Calculated properties

compound	space group	system	method	result	experimental value
wurtzite ZnS	P63mc	-	PET-OMat-S (machine-learned potential)	Voigt–Reuss–Hill shear modulus 34.83 GPa; Young's modulus (Voigt–Reuss–Hill average) 90.18 GPa; c11 122.9 GPa; c12 54.38 GPa; c13 41.34 GPa; c33 138.3 GPa	shear modulus = 33.3 GPa (single crystal), Young's modulus = 87.3 GPa (single crystal), C11 = 122 GPa (single crystal, ultrasonic), C12 = 59 GPa (single crystal, ultrasonic), C13 = 46 GPa (single crystal, ultrasonic), C33 = 140.8 GPa
CuPd₃Au₂Sn₈	Pm, monoclinic	-	PET-OMat-S (machine-learned potential)	Voigt–Reuss–Hill shear modulus 20.27 GPa; Young's modulus (Voigt–Reuss–Hill average) 55.86 GPa; Poisson's ratio (Voigt–Reuss–Hill average) 0.378; longitudinal acoustic velocity (polycrystalline average) 3.366 km/s; vt (polycrystal) 1.492 km/s; θD from elastic constants 177.6 K	-
InGa5AsP5	P3m1	-	PET-MAD-S 1.6 (machine-learned potential)	Voigt–Reuss–Hill shear modulus 43.39 GPa; Young's modulus (Voigt–Reuss–Hill average) 108.7 GPa; c11 136.8 GPa; c12 44.02 GPa; c13 34.49 GPa; c33 157.8 GPa	-
Ni₂Al₃	P-3m1, trigonal	at the lattice parameters of Rh₂Al₃	PET-OMat-S (machine-learned potential)	Voigt–Reuss–Hill shear modulus 61.67 GPa; Young's modulus (Voigt–Reuss–Hill average) 144.2 GPa; c11 152.6 GPa; c12 40.24 GPa; c13 28.28 GPa; c33 156.3 GPa	unstrained Ni2Al3 (P-3m1): Young's modulus = 229 GPa (nanoindentation)